- orthorhombic SnGeSi2O8 (space group Imm2), uniaxially strained by +1.5% along [010], zero transverse strain: r2SCAN meta-GGA mean nearest-neighbour (NN) spacing 1.804 Å, shortest Ge nearest-neighbour distance 1.879 Å, longest Ge–X distance (X = first-shell neighbor) 1.931 Å
- ZrTaSiN (space group R3m): CHGNet 0.3.0 (machine-learned potential) mean atomic volume 14.6 Å^3/atom
- L10 AuCu, +1% (001) biaxial strain: DFT-LDA (remark: doubtful) mean Fermi speed 9.481 10⁵ m/s, ΔE vs. the undeformed cell 1.532 meV atom⁻¹
- Mg2ZrTiO6 (space group I4/m): DFT (PBE) (remark: without LO-TO splitting) highest phonon wavenumber at q = 0 (without LO–TO splitting) 866 1/cm
- hexagonal Ti4InAlN2 (space group P-6m2), -1.2% (11-20) biaxial strain: DFT (PBEsol) strain perpendicular to the (11-20) plane 0.745 %
- hexagonal germanium carbide (space group P6_3/mmc): PBE+D3(BJ) calculated minimum direct energy gap 1.289 eV
- NbMoS4 (space group P-6m2), +1% biaxial strain in the (0001) plane: GFN1-xTB (tight binding) density of states at the Fermi energy 0.963 states/eV per atom, ΔE vs. the undeformed cell 1.935 meV atom⁻¹, ⟨σ_∥⟩ (tension positive) 1.622 GPa
- orthorhombic CoZnSnO4 (space group Imma): PBE+U heat of formation -1.80 eV/atom
- trigonal ZrMoC (space group P31m): DFT (PBEsol) heat of formation -0.46 eV/atom
- lithium niobite (LiNbO2), -2% (11-20) biaxial strain: DFT (PBEsol) lattice parameter along the a axis 2.854 Å, c-axis length 10.18 Å, crystallographic density D_x 6.014 g/cc, mean nearest-neighbour (NN) spacing 2.056 Å, shortest O nearest-neighbour distance 2.041 Å, longest O–X distance (X = first-shell neighbor) 2.123 Å; vs lab value: unstrained LiNbO2 (P63/mmc): a = 2.9, c = 10.46 Å (experimental value quoted from earlier work)
- PbSnSeTe (space group P4/mmm), at 4 GPa: TPSS mean atomic volume 29.1 Å^3/atom
- tetragonal chromium niobate (space group I-4m2): r2SCAN meta-GGA net magnetic moment μ 0.50 Bohr magnetons per atom
- WC-type hafnium nitride, at 5 GPa: DFT (PBEsol) crystallographic density D_x 13.99 g/cc, mean nearest-neighbour (NN) spacing 2.263 Å, closest interatomic contact involving hafnium 2.263 Å; vs lab value: HfN (Fm-3m) at ambient pressure: density = 14 g/cm³ (theoretical density)
- zinc-blende HgSe (space group F-43m), +3% biaxial strain in the (001) plane: Stillinger-Weber (force field) (remark: without LO-TO splitting) highest phonon wavenumber at q = 0 (without LO–TO splitting) 212 1/cm; vs lab value: unstrained HgSe (F-43m): highest zone-centre phonon = 133 cm⁻¹ (90 K, Raman scattering)
- Ru3AuAlB7 (space group Pm), +1% biaxial strain in the (001) plane: PET-MAD-S 1.6 (machine-learned potential) mean atomic volume 10.2 Å^3/atom
- monoclinic Ga7AlP3As5 (space group Pm), +2% (001) biaxial strain: HSE06@PBE calculated band-gap energy 1.42 eV